Computed values

Within optB88-vdW, WCoPtNi in Pmmm (remark: doubtful: it includes the strain energy of another functional's geometry) is found to have an enthalpy of formation of -0.03 eV per atom.

Within GGA-PBE, Fe2GaSb (iron gallium antimonide) in P21 is found to have a near-Fermi-level density of states (DOS, window half-width ≈ 0.2 eV) of 0.970 states/eV per atom, a spin polarization ratio near the Fermi energy of -50.34 % and a maximum local spin moment of 1.835 μB.

Within SevenNet-0 (machine-learned potential), ordered GaP0.375As0.25Sb0.375 in Pm (biaxial ε∥ = +2.4%, (100) plane) is found to have a strain energy per atom of 7.740 meV/atom and a direction-averaged in-plane stress σip (positive for tension) of 2.055 GPa.

Pb3ZrTi2O9 (lead zirconium titanium oxide) in Pmm2 was studied in SCAN (remark: doubtful: it includes the strain energy of another functional's geometry), where its enthalpy of formation equals -2.66 eV per atom.

Within GGA-PBEsol, KSrCO3F in P-6m2 (+3% uniaxial strain along [0001]) is found to have a mean atomic volume of 16.3 Å3/atom. Experimentally, unstrained KSrCO3F (P-6m2) has a volume of 16.07 Å³/atom (293 K, diffraction).

Pb2BiNbO6 (lead bismuth niobium oxide) in Amm2 was studied in MACE-MPA-0 (machine-learned potential) (remark: without LO-TO splitting), where its highest optical phonon frequency at Γ equals 755 cm-1.

BiSrO2I in Cmcm was studied in PBEsol+D3, where its mean atomic volume equals 21.9 Å3/atom. Measurements on it find a volume of 22.80 Å³/atom (diffraction).

Within HSE, 1T-hafnium disulfide in P-3m1 is found to have a computed band gap of 1.62 eV. Measurements on HfS2 (P-3m1) find a band gap of 1.96 eV (n-type).

RbO (rubidium oxide) in F-43m was studied in LDA, where its near-Fermi-level density of states (DOS, window half-width ≈ 0.2 eV) equals 3.776 states/eV per atom, its mean Fermi velocity ⟨vF⟩ equals 0.906 10⁵ m/s and its relative total energy (P-62m phase taken as zero) equals 832.5 meV/atom.

Within PET-OMAD-S (machine-learned potential), SnCdTe2 in P4/mmm is found to have a lowest zone-center optical phonon frequency (negative if imaginary) of 28.51 cm-1.

Within GGA-PBEsol, a freestanding sheet of Hf2TiSnS8 (hafnium titanium tin sulfide) (uniaxial ΔL/L0 = +1% along the in-plane direction orthogonal to a shortest lattice vector) (remark: doubtful: the differences between the cells may be largely numerical noise or rounding) is found to have a CBM effective mass of 0.34 mₑ.

Within GGA-PBEsol, ordered Ba0.5Sr0.5TiO3 in R3m ((0001) biaxial strain, ε∥ = +2%, ε⊥ = 0) is found to have a computed band gap of 2.28 eV. In experiments on Ba0.5Sr0.5TiO3 (alloy, Pm-3m), the optical gap is 3.96 eV (film).

L12 Rh3Ta in Pm-3m was studied in LDA, where its mean atomic volume equals 14.0 Å3/atom. In the lab, Rh3Ta (Pm-3m) shows a volume of 14.38 Å³/atom (diffraction).

Dy8Fe5C12 in C2/m was studied in GGA-PBE, where its mean atomic volume equals 14.2 Å3/atom.

Within GGA-PBE, dihafnium sulfide in P63/mmc (biaxial ε∥ = +0.5%, (11-20) plane) is found to have a lattice constant a of 3.396 Å, a lattice parameter c of 11.87 Å, a mass density of 10.95 g/cm^3, an avg. NN distance rNN of 2.640 Å, a shortest Hf–neighbor distance in the first coordination shell of 2.640 Å and a longest Hf bond length in the first coordination shell of 2.644 Å. In the lab, unstrained Hf2S (P63/mmc) shows a density of 11 g/cm³ (x-ray). In the lab, unstrained Hf2S (hexagonal, P63/mmc) shows a = 3.374, c = 11.788 Å.

Within PET-OMAD-S+D3(BJ) (machine-learned potential), Mg2CdZnS4 in P3m1 (on the lattice of Mg2CdZnSe4) is found to have a Hill-averaged shear modulus GH of 21.03 GPa, a Young's modulus (Voigt–Reuss–Hill average) of 52.65 GPa, an elastic modulus C11 of 63.79 GPa, an elastic modulus C12 of 22.80 GPa, an elastic modulus C13 of 17.84 GPa and an elastic modulus C33 of 73.53 GPa.

Within HSE06@PBE, yttrium oxyselenide in P-3m1 (uniaxially strained by -2% along [0001]) is found to have a computed band gap of 3.35 eV.

ordered Rb0.5Li0.5TaO3 in R3m was studied in GGA-PBE, where its mean atomic volume equals 13.2 Å3/atom.

CoV2 intermetallic in Fm-3m was studied in GGA-PBEsol, where its lowest zone-center optical phonon frequency (negative if imaginary) equals 218.9 cm-1.

ordered Hg0.8Zn0.2S0.4Te0.6 in R3m was studied in Stillinger-Weber (force field), where its compression modulus equals 51 GPa.

Within LDA, ordered Ga0.5Al1.5O3 in R3 (biaxial ε∥ = -1.5%, (0001) plane) is found to have a strain energy per atom of 7.016 meV/atom and a direction-averaged in-plane stress σip (positive for tension) of -8.951 GPa.

AlInGaScO6 in Cm was studied in GGA-PBE, where its CBM effective mass equals 0.34 mₑ.

Be2KBO3F2 in R32 (external pressure of 5 GPa) was studied in GW (G₀W₀@PBE), where its computed band gap equals 10.44 eV. In experiments on Be2KBO3F2 (R32) at ambient pressure, the optical gap is 8.45 eV (UV absorption edge).

Within GW (G₀W₀@PBEsol), ordered Ba0.5Sr0.5HfO3 in P4/mmm (external pressure of 5 GPa) is found to have a computed band gap of 5.28 eV.